DFT results

## hexagonal MoTaS$_4$ (P$\bar{6}$m2, hexagonal)
PBE+D3(BJ) results
lattice parameter a: 3.227 angstrom
lattice parameter c: 12.00 angstrom
density: 6.217 g/cm3
average nearest-neighbor distance: 2.433 angstrom

## trigonal TaVCN (P3m1, trigonal)
SevenNet-0 (machine-learned potential) results
shear modulus (VRH average): 90.63 GPa
VRH-averaged elastic modulus E: 246.0 GPa
second-order elastic constant C$_{11}$: 432.0 GPa
second-order elastic constant C$_{12}$: 206.6 GPa
second-order elastic constant C$_{13}$: 166.7 GPa
second-order elastic constant C$_{33}$: 669.1 GPa

## Zn2SSe (P3m1)
HSE06+D3(BJ) results
calculated band gap: 2.74 eV

## rhombohedral Al$_2$GaLuO$_6$ (R3, rhombohedral)
r2SCAN meta-GGA results
calculated band gap: 5.04 eV

## hexagonal Hf$_3$P$_2$S$_3$ (P$\bar{6}$2m, hexagonal)
PET-OMAD-S (machine-learned potential) results
atomic volume: 18.7 A^3/atom

## cubic CdAu$_3$ (Pm$\bar{3}$m, cubic), pressure: 12 GPa
DFT (PBE) results
electronic density of states near the Fermi level (within about 0.2 eV): 0.302 states/eV per atom

## Cd2HgZn2S5 (Cm)
PW91 results
hole effective mass (harmonic mean over directions): 0.289 m0

## rhombohedral Sb$_2$Te$_3$ (R$\bar{3}$m, rhombohedral), -1.5% (0001) biaxial strain
r2SCAN+rVV10 results
atomic volume: 32.5 A^3/atom
measured: unstrained Sb2Te3 (R-3m): volume = 31.97 Å³/atom (302 K, diffraction)

## trigonal V$_5$ZrCN$_5$ (P3m1, trigonal), +1% (0001) biaxial strain
PET-OMat-S (machine-learned potential) results
ΔE vs. the undeformed cell: 3.331 meV atom⁻¹
half-trace of the in-plane stress tensor (compression negative): 5.621 GPa

## tetragonal Ca$_3$PVO$_7$ (I4mm, tetragonal)
DFT (PBE) results
E$_{form}$: -2.49 eV/atom

## Ag2ZnSiS4 (I-42m)
SevenNet-0 (machine-learned potential) results
second-order elastic constant C$_{44}$: 14.84 GPa
ν$_H$: 0.372
polycrystalline longitudinal sound velocity: 4.059 km s⁻¹
v$_t$ (polycrystal): 1.833 km s⁻¹
elastic-constant Debye temperature T$_D$: 221.8 K

## MnPbCl$_2$I$_2$, free-standing 2D crystal, +1.2% in-plane biaxial strain
MACE-MPA-0 (machine-learned potential) results
ΔE vs. the undeformed cell: 1.513 meV atom⁻¹
mean in-plane stress (σ$_{xx}$ + σ$_{yy}$)/2 (negative in compression): 0.384 N/m

## Ga4TeSeS2, sheet
PBE0@PBE results
remark: doubtful
ionization potential (IP): 6.40 eV

## tetragonal ZrOS (P4/nmm, tetragonal), +2% (001) biaxial strain
DFT-LDA results
lowest optical phonon frequency at Γ (imaginary shown as negative): 170.0 cm^-1

## K3Cl2Br (P-3m1), +2% biaxial strain in the (0001) plane
PBE+D3(BJ) results
hole effective mass (harmonic mean over directions): 1.323 m0
ΔE vs. the undeformed cell: 1.697 meV atom⁻¹
half-trace of the in-plane stress tensor (compression negative): 0.536 GPa

## cubic Fe$_4$ScGd (F$\bar{4}$3m, cubic), pressure: 3 GPa
MACE-MPA-0 (machine-learned potential) results
remark: not the ground state
atomic volume: 14.9 A^3/atom

## InBSF4 (F-43m)
DFT (PBEsol) results
atomic volume: 12.5 A^3/atom

## InGaAs2 (P3m1), on the lattice of InGaP2
HSE06 hybrid DFT results
calculated smallest valence-to-conduction band gap at the same k-point: 0.871 eV
measured: unstrained Ga0.5In0.5As (alloy, F-43m): band gap = 0.75 eV

## hexagonal NbHfN$_2$ (P$\bar{6}$m2, hexagonal)
DFT (PBEsol) results
remark: doubtful
average v$_F$: 4.705 10⁵ m/s

## ScIn2BN4 (P3m1)
r2SCAN meta-GGA results
lowest optical phonon frequency at Γ (imaginary shown as negative): -333.6 cm^-1

## hexagonal WZrN$_2$ (P$\bar{6}$, hexagonal), -1.5% (10$\bar{1}$0) biaxial strain
DFT (PBEsol) results
calculated band gap: 0.00 eV

## Cu6Al5 (C2/c), +3% biaxial strain in the (001) plane, other dimensions held
PET-OMAD-S (machine-learned potential) results
ΔE vs. the undeformed cell: 17.56 meV atom⁻¹
half-trace of the in-plane stress tensor (compression negative): 6.080 GPa

## monoclinic Nb$_2$TaP$_3$ (Cm, monoclinic)
DFT (PBEsol) results
E$_{form}$: -1.07 eV/atom

## monoclinic PbSi$_5$ (C2/m, monoclinic), +3% (010) biaxial strain
PET-OMat-S (machine-learned potential) results
atomic volume: 24.3 A^3/atom

## PtZrTiS6, sheet
DFT-LDA results
electron effective mass m*: 1.75 m0

## rhombohedral Al$_5$N$_2$PAs$_2$ (R3m, rhombohedral), -2.4% uniaxial deformation along [0001]
DFT (PBE) results
ΔE vs. the undeformed cell: 5.526 meV atom⁻¹
uniaxial stress σ (positive in tension): -4.259 GPa

## orthorhombic BiCuS$_2$ (Pnma, orthorhombic)
HSE06 hybrid DFT results
calculated band gap: 1.29 eV
measured: band gap = 1.65 eV

## rhombohedral BaTiO3 (R3m), -1.2% biaxial strain in the (0001) plane
DFT-LDA results
atomic volume: 12.2 A^3/atom
measured: unstrained BaTiO3 (R3m): volume = 12.83 Å³/atom (diffraction)

## ScNbO4 (P-4m2)
revPBE results
hole effective mass (harmonic mean over directions): 1.283 m0

## kotoite (Mg$_3$B$_2$O$_6$), -1.5% (010) biaxial strain
DFT (PBEsol) results
lattice parameter a: 4.435 angstrom
cell length b: 5.428 angstrom
lattice parameter c: 8.299 angstrom
density: 3.167 g/cm3
average nearest-neighbor distance: 1.564 angstrom
shortest B–X distance (X in the first shell): 1.376 angstrom
measured: Mg3B2O6 (Pnnm): a = 4.497, b = 5.398, c = 8.416 Å (diffraction, on the paper's own axes); unstrained Mg3B2O6 (kotoite, Pnnm): density = 3.1 g/cm³

## trigonal ordered In$_{0.5}$Ga$_{0.5}$P (P3m1, trigonal), uniaxial strain ∥ [11$\bar{2}$0]: +3%, transverse dimensions constant
DFT (PBEsol) results
ΔE vs. the undeformed cell: 7.625 meV atom⁻¹
uniaxial stress σ (positive in tension): 3.520 GPa

## trigonal CdPbS$_2$ (P3m1, trigonal)
r2SCAN meta-GGA results
calculated band gap: 1.47 eV